First-principles data

Boltzmann equation in r2SCAN run on rhombohedral Ba₆S₁₅SeV₄ [No. 161], temperature: 300 finished: mean lattice thermal conductivity at 300 K by the Boltzmann equation in r2SCAN = 0.29 W/(m K), lattice thermal conductivity in its worst direction at 300 K by the Boltzmann equation in r2SCAN = 0.29 W/(m K), ratio of the best direction's lattice thermal conductivity to the worst's at 300 K by the Boltzmann equation in r2SCAN = 1.01, mean width of the phonons, as a share of their frequency, in r2SCAN at 300 K = 5.4 %, share of the lattice thermal conductivity that is tunnelling between modes in r2SCAN at 300 K = 69 %
DD-RSH-CAM with spin-orbit coupling run on GaAlO3 [Cc] finished: theoretical band gap = 7.76 eV; vs experimental value: GaAlO3 (alloy, R-3c): band gap = 6.45 eV (film, XPS energy-loss onset)
DFT-r2SCAN run on rhombohedral BaGa₂Ge₁₅In₆Sr₃ [No. 146], temperature: 300 finished: lattice thermal conductivity in its best direction at 300 K by the Boltzmann equation in r2SCAN = 0.40 W/(m K), mean lattice thermal conductivity with one isotope of each element at 300 K by the Boltzmann equation in r2SCAN = 0.40 W/(m K), share of the heat-carrying phonons' scattering that is by four-phonon collisions at 300 K by the Boltzmann equation in r2SCAN = 11.6 %, free path beyond which half of the heat is carried at 300 K by the Boltzmann equation in r2SCAN = 11.0 nm, lattice thermal conductivity along a at 300 K by the Boltzmann equation in r2SCAN = 0.40 W/(m K), lattice thermal conductivity along b at 300 K by the Boltzmann equation in r2SCAN = 0.40 W/(m K)
DFT-r2SCAN run on cubic BSbSc₃ [No. 221] finished: volume = 19.8 Å³/atom
DFT-r2SCAN run on cubic intermetallic MgGa₃ [No. 221] finished: spin polarisation of the current, negative for the minority spin = 0.00 %, lowest plasma frequency of any direction = 9.71 eV, highest plasma frequency of any direction = 9.71 eV, resistivity times mean free path = 7.8 10⁻¹⁶ Ω m², resistivity times mean free path, along the best axis = 7.8 10⁻¹⁶ Ω m², resistivity times mean free path, along the worst axis = 7.8 10⁻¹⁶ Ω m²
DFT-r2SCAN run on orthorhombic lanthanum orthoborate [No. 63] finished: theoretical least direct gap = 4.80 eV
r2SCANh run on orthorhombic bismuth sesquioxide [No. 62] finished: formation energy = -1.19 eV/atom; vs experimental value: Bi2O3 (P21/c): formation enthalpy = -573.9 kJ/mol
DFT-r2SCAN run on CoBe2Al4 [Cmcm] finished: formation energy = 0.03 eV/atom